First-principles data

DFT-r2SCAN gives FeZrF6 (R-3) a shear modulus of 14 GPa and a Young's modulus of 27 GPa. r²SCAN, with independent particles predicts that TiWRe (Cmcm) has a film's extinction coefficient k at 248 nm of 3.78 and a film's refractive index n at 248 nm of 2.79. r²SCAN+rVV10 predicts that BaCu(0001) (P63/mmc) has a work function of 2.6 eV. Experiment gives BaCu (P63/mmc) a work function of 2.5 eV. DFT-r2SCAN gives TiAl3 (I4/mmm) a formation energy of -0.4 eV/atom. Experiment gives TiAl3 (DO22, I4/mmm) a formation enthalpy of -146.4 kJ/mol, or -0.3793 eV/atom (298 K). DFT-r2SCAN predicts that Tb2ZrSe5(001) (Pnma) has a surface energy of 0.5 J/m2. Boltzmann equation in r²SCAN gives Ga2Si2O7 (C2/c) (temperature: 300) a mean lattice thermal conductivity in r2SCAN at 300 K of 12.48 W/(m K), a mean width of the phonons, as a share of their frequency, in r2SCAN at 300 K of 1.2 % and a share of the lattice thermal conductivity that is tunnelling between modes at 300 K by the Boltzmann equation in r2SCAN of 3.07 %. r²SCAN+rVV10 gives Zn5TeSe4(11-20) (P3m1) a surface energy of 0.4 J/m2. DFT-r2SCAN predicts that Sc3Ni2Zn3 (Cmcm) (spin-orbit: if heavy) has a resistivity at 300 K of a square wire 8 nm wide in r2SCAN, with any correction for spin-orbit coupling of 45.8 μΩ cm. r²SCAN+U predicts that CeVO4Cl (C2/m) has a net magnetic moment of 0.0 μB/atom. r²SCAN, from the Fermi surface predicts that L12 NbRu3 has a mean plasma frequency of 7.86 eV. DFT-r2SCAN gives Ti3PdAl4(111) (P4/mmm) a surface energy of 1.9 J/m2. r²SCAN+rVV10 predicts that HoTe (Pm-3m) (remark: 4f moments left out) has a largest atomic moment of 0.38 μB, a magnetisation of 0.16 T, a size of the spin polarisation at Fermi level of 10 % and a lead of parallel spins over the best other order of 14 meV per magnetic atom. Boltzmann equation in r²SCAN+rVV10, with Sn's mass set to 12 gives Gd2SnI2 (R-3m) (temperature: 300, mass of: Sn, mass: 12.0) (remark: without scattering by spins) a lattice thermal conductivity along b at 300 K by the Boltzmann equation in r2SCAN, with one element's mass changed of 5.13 W/(m K) and a lattice thermal conductivity along c at 300 K by the Boltzmann equation in r2SCAN, with one element's mass changed of 0.89 W/(m K). DFT-r2SCAN predicts that HoFe4Ge2 (P42/mnm) has a shear modulus of 30 GPa and a Young's modulus of 84 GPa. DFT-r2SCAN gives CaSn2O5 (Pbam) an electronic permittivity by r2SCAN of 3.73. r²SCAN with independent particles and HSE06's gap, at 589 nm gives Al2Se5 (C2/m) a birefringence at 589 nm, if that lies below the direct gap of 1.709 and a refractive index at 589 nm, if that lies below the direct gap of 3.49. B3LYP predicts that scheelite-type BaWO4 has a static dielectric constant of 9. Measurements on it find a static permittivity of 8.2 (ceramic, microwave frequency, sintered). HSE06+D3 predicts that (NH4)2TiF6 (P-3m1) has a net magnetic moment of 0.0 μB/atom. DFT-PBEsol gives Mg2PN3 (Cmc21) (temperature: 300) a lattice thermal conductivity in its best direction at 300 K by the Boltzmann equation in PBEsol of 29.59 W/(m K), a mean lattice thermal conductivity with one isotope of each element at 300 K by the Boltzmann equation in PBEsol of 26.12 W/(m K), a share of the heat-carrying phonons' scattering that is by four-phonon collisions at 300 K by the Boltzmann equation in PBEsol of 5.9 %, a free path beyond which half of the heat is carried at 300 K by the Boltzmann equation in PBEsol of 87.4 nm, a lattice thermal conductivity along a at 300 K by the Boltzmann equation in PBEsol of 20.81 W/(m K) and a lattice thermal conductivity along b at 300 K by the Boltzmann equation in PBEsol of 26.15 W/(m K). an index that was given by hand gives cubic BAs (F-43m) (gap: HSE06, wavelength: 365, pitch: 164, height: 292) (remark: with an index that was given by hand) an efficiency of a flat lens's zone at 365 nm of 75 %, a film's refractive index n at 365 nm of 3.60 and a film's extinction coefficient k at 365 nm of 0.00. DFT-r2SCAN predicts that the (21-30) surface of Th5CSb3 (P63/mcm) has a work function of 3.6 eV. DFT-HSE06 gives Li7NbO6 (R3) an electronic permittivity of 3.25, a lowest optical vibration at Γ of 184 cm⁻¹ and a highest vibration at Γ, with the longitudinal shift of 807 cm⁻¹. the Boltzmann equation for a metal (r²SCAN, scaled by Ziman's formula, with PBEsol's spin-orbit correction) gives LiZr3Te6 (P-31m) (spin-orbit: if heavy) a phonon-limited resistivity at 77 K by Ziman's formula in r2SCAN, with any correction for spin-orbit coupling of 16.82 μΩ cm. r²SCAN+rVV10 gives Zn2SiTe4 (I-4) (temperature: 300) a lattice thermal conductivity along c at 300 K by the Boltzmann equation in r2SCAN of 4.07 W/(m K).